Formula & Symmetry & System & Theory & Theoretical direct gap Eg,dir [eV] & experiment \\
\hline
21R-SiC & - & +1.5% uniaxial strain along [0001], other dimensions held & PBE+D3(BJ) & 2.942 & unstrained SiC (cubic, F-43m): smallest direct gap 6.0 eV (300 K) \\
rhombohedral ScInN2 & R-3m & +1.5% biaxial strain in the (0001) plane & GW (G0W0@PBE) & 3.030 & - \\
ScAl3N4 & P3m1 & at 16 GPa & HSE06 & 4.355 & - \\
trigonal In2AlAs3 & P3m1 & -3% uniaxial strain along [1-100] & GW (G0W0@PBE) & 0.663 & - \\
cubic ZrCoBi & F-43m & - & GLLB-SC & 2.201 & - \\
LaAlO3 & Pm-3m & on the lattice of LaMnO3 & RPBE & 3.617 & unstrained LaAlO3 (perovskite, R-3c): band gap 5.6 eV \\
orthorhombic LiBiI4 & Imma & -0.5% biaxial strain in the (001) plane & HSE06@PBE & 2.668 & - \\
CuAu-ordered GaAlN2 & P-4m2 & - & GW (G0W0@PBE) & 4.310 & - \\
WZ AlAs & - & - & GW (G0W0@LDA) & 2.235 & AlAs (zincblende, F-43m): smallest direct gap 3.14 eV (300 K, transmission) \\
monoclinic SnSi3O8 & P2/m & - & HSE06@PBE & 4.994 & - \\
MgZnO2 & P3m1 & +1.2% biaxial strain in the (0001) plane & GLLB-SC & 3.846 & MgZnO2 (alloy, P63mc): band gap 4.5 eV (film) \\
monoclinic MgCdZn2Te4 & Cm & +0.75% biaxial strain in the (001) plane & GLLB-SC & 2.090 & - \\
InGa6AlN8 & Pm & +0.5% biaxial strain in the (010) plane & r²SCAN & 1.827 & - \\
hexagonal SnS & P6_3mc & - & HSE06 & 1.232 & SnS (orthorhombic, Pnma): smallest direct gap 1.3 eV (bulk) \\
β-GeTe & - & - & GW (G0W0@PBE) & 0.432 & - \\
tetragonal LaTaO4 & I-4m2 & on the lattice of YTaO4 & GW (G0W0@PBEsol) & 4.436 & - \\
FeAsS & P21/c & -3% biaxial strain in the (100) plane, other dimensions held & optB88-vdW & 1.064 & unstrained FeAsS (P21/c): band gap 0.78 eV \\
SiGe & R-3m & - & GW (G0W0@PBEsol) & 1.467 & - \\
AgInS2 & I-42d & on the lattice of AgGaS2 & HSE06@PBE & 1.571 & unstrained AgInS2 (chalcopyrite, I-42d): band gap 1.9 eV (direct, at unspecified low temperature, electroreflectance) \\
rhombohedral Li2TaNbO6 & R-3 & at 5 GPa & PBE & 3.014 & - \\
MoO3 & - & 2D form, +1.5% biaxial strain in its plane & HSE06 & 4.134 & - \\
HfZrSiGeTe8 & - & 2D form, +1% uniaxial strain along a shortest lattice vector & HSE06@PBE & 1.394 & - \\
triclinic AsNbO4 & P-1 & - & HSE06@PBE & 3.825 & - \\
tetragonal GeSi5N8 & I-4 & +1.6% biaxial strain in the (001) plane, other dimensions held & HSE06@PBE & 4.920 & - \\
orthorhombic BaSrZr2O6 & Amm2 & +1% biaxial strain in the (001) plane & AM05 & 3.369 & - \\
tetragonal Rb5Cl4I & P4/mmm & at 1.5 GPa & RPBE+D3 & 4.461 & - \\
rhombohedral BaSnF6 & R-3 & - & r²SCAN & 6.748 & - \\
cubic NaF & Fm-3m & on the lattice of AgF & PBEsol & 5.392 & unstrained NaF (NaCl structure, Fm-3m): band gap 11.6 eV \\
6H-ZnS & - & - & HSE06@PBE & 3.196 & band gap 3.84 eV (6H) \\
WSTe & - & 2D form & PBE0@PBE & 2.664 & - \\
WGeO4 & P213 & - & revPBE & 3.635 & - \\
AlSb & - & +1.5% biaxial strain in the (111) plane & RPBE & 0.911 & AlSb (F-43m): smallest direct gap 2.22 eV (single crystal, 300 K, p-type, electroreflectance) \\